Simulation summary

With rev-vdW-DF2, we obtain for GeBi4Te7 (P-3m1) (under biaxial strain of +1.5% in the (0001) plane) an atomic volume of 34 Å3/atom. With PET-OMat-S (machine-learned potential), we obtain for Pd5Al3 (Pbam) (under biaxial strain of +3% in the (010) plane) a total energy per atom referenced to zero strain of 16.19 meV per atom and an average in-plane stress (σ_xx + σ_yy)/2 (tensile > 0) of 5.447 GPa. With TPSS, we obtain for CsGaOTe (Pmm2) a density of states within about 0.2 eV of the Fermi energy of 0.182 states/eV per atom and an average Fermi velocity of 9.235 10⁵ m/s. With PET-OMAD-S (machine-learned potential), we obtain for In6PAs5 (P3m1) a Voigt–Reuss–Hill shear modulus of 26.37 GPa, a VRH-averaged elastic modulus E of 68.23 GPa, a C11 of 96.52 GPa, a C12 of 37.26 GPa, a C13 of 31.28 GPa and a C33 of 103.3 GPa. With MS2, we obtain for ordered Ga0.5Al0.5As (P3m1) (pressure: 1 GPa) a hole effective mass (harmonic mean over directions) of 0.200 mₑ. Calculations on Nb2CP (Pmc21) (at 4.5 GPa) with PET-MAD-S 1.6 (machine-learned potential) yield an atomic volume of 14 Å3/atom. Calculations on SnSi2C3 (P3m1) with GGA-PBEsol yield a ρ_calc of 4.804 g/cm³, an average nearest-neighbor distance ⟨d_NN⟩ of 1.918 Å, a lattice parameter a of 3.244 Å, a unit-cell edge length c of 7.998 Å and an avg. NN distance at the Sn site (4 neighbors) of 2.100 Å. Calculations on KCu2VSe4 (Ama2) (under biaxial strain of -3% in the (100) plane) with GGA-PBE yield an effective mass of electrons of 2.51 mₑ. With MACE-MPA-0 (machine-learned potential), we obtain for K3RbSeTe4 (R3m) an E_f of -0.6 eV per atom. With PET-MAD-S 1.6 (machine-learned potential), we obtain for Mg7PbSe6Te2 (Amm2) (uniaxial [001] strain of -1.2%) a total energy per atom referenced to zero strain of 0.273 meV per atom and a uniaxial tensile stress (negative in compression) of -0.254 GPa. With PBE+D3(BJ), we obtain for TiSnS2Se2 (P2/m) (under biaxial strain of -1% in the (100) plane) a lattice parameter a of 5.855 Å, a cell length b of 3.522 Å, a unit-cell edge length c of 6.332 Å, a ρ_calc of 4.943 g/cm³, an average nearest-neighbor distance ⟨d_NN⟩ of 2.503 Å and a shortest Sn nearest-neighbour distance of 2.562 Å. Calculations on Pb2SnS3 (P-3m1) (pressure: 2 GPa) with PET-OMAD-S (machine-learned potential) yield a lowest ω_opt(Γ) (< 0 if imaginary) of 49.73 cm^-1. With GGA-PBEsol, we obtain for cubic perovskite cesium cadmium fluoride (Pm-3m) a lowest ω_opt(Γ) (< 0 if imaginary) of 78.69 cm^-1. With PET-OMAD-S (machine-learned potential), we obtain for rocksalt lanthanum arsenide (Fm-3m) an atomic volume of 29 Å3/atom. As measured, it has a volume of 28.72 Å³/atom (diffraction). With GGA-PBE, we obtain for Zr2Ge2SeO (P4mm) (remark: without LO-TO splitting) an ω_max(Γ) of 323 cm^-1. With BLYP+D3(BJ), we obtain for β-magnesium arsenide a computed E_gap of 1.2 eV. In experiments on Mg3As2 (cubic, Ia-3), the band gap is 2.6 eV. With WC, we obtain for C11b tungsten disilicide (under biaxial strain of -2.4% in the (001) plane) a density of states within about 0.2 eV of the Fermi energy of 0.099 states/eV per atom, a total energy per atom referenced to zero strain of 26.64 meV per atom and an average in-plane stress (σ_xx + σ_yy)/2 (tensile > 0) of -13.80 GPa. With GGA-PBE, we obtain for ordered In0.2Ga0.8Sb (I-4) (remark: doubtful: it includes the strain energy of another functional's geometry) an E_f of -0.2 eV per atom. With LAK, we obtain for Sc3Ga2N5 (I4/mmm) a computed E_gap of 0.9 eV. Calculations on ordered In0.5Ga0.5AlO3 (Cm) (uniaxial [100] strain of -3%, laterally clamped) with GGA-PBE yield an average nearest-neighbor distance ⟨d_NN⟩ of 1.882 Å, a shortest Ga nearest-neighbour distance of 1.881 Å and a maximum distance from Ga to its first-shell neighbors of 1.931 Å. With HSE06@PBE, we obtain for ordered MoS0.25Se0.25Te1.5 (Pm) a computed minimum vertical band gap of 1.149 eV. Calculations on ordered Ge0.125Si0.875 (Cmm2) (pressure: 3 GPa) with HSE yield a computed minimum vertical band gap of 0.903 eV. With r²SCAN, we obtain for Si2CSn (R3m) a computed E_gap of 0.0 eV. Calculations on HfSnTe4 (P-3m1) with PBE+D3(BJ) yield a density of states within about 0.2 eV of the Fermi energy of 0.342 states/eV per atom. With GGA-PBE, we obtain for Cu2SnTe3 (Cc) an atomic volume of 30 Å3/atom. Calculations on Hf2SnSe6 (P-3m1) with vdW-DF yield an atomic volume of 29 Å3/atom. With GGA-PBE, we obtain for La2RuAlO6 (I4/m) (uniaxial [001] strain of +2.4%, laterally clamped) a computed E_gap of 0.0 eV. Calculations on TeSe (F-43m) with optB88-vdW (remark: doubtful: it includes the strain energy of another functional's geometry) yield an E − E(C2) of 488.3 meV per atom. Calculations on wurtzite InN (P63mc) with HSE yield a computed E_gap of 0.5 eV. Measurements on it find a band gap of 0.7 eV (300 K, direct). Calculations on Bi2FeAlO6 (C2/m) with PBE+U (remark: doubtful: the result may owe much to the strain of another method's geometry) yield a net magnetic moment μ of 0.5 μ_B/atom. With GGA-PBE, we obtain for inverse spinel magnesium gallate (Imma) a Voigt–Reuss–Hill shear modulus of 89.35 GPa, a VRH-averaged elastic modulus E of 228.1 GPa, a Poisson's ratio ν_H in the Hill approximation of 0.277, an aggregate compressional wave velocity V_P of 7.500 km/s and an isotropic aggregate V_S of 4.169 km/s. With HSE, we obtain for Fe3TlTe3 (P63/m) a computed E_gap of 0.0 eV.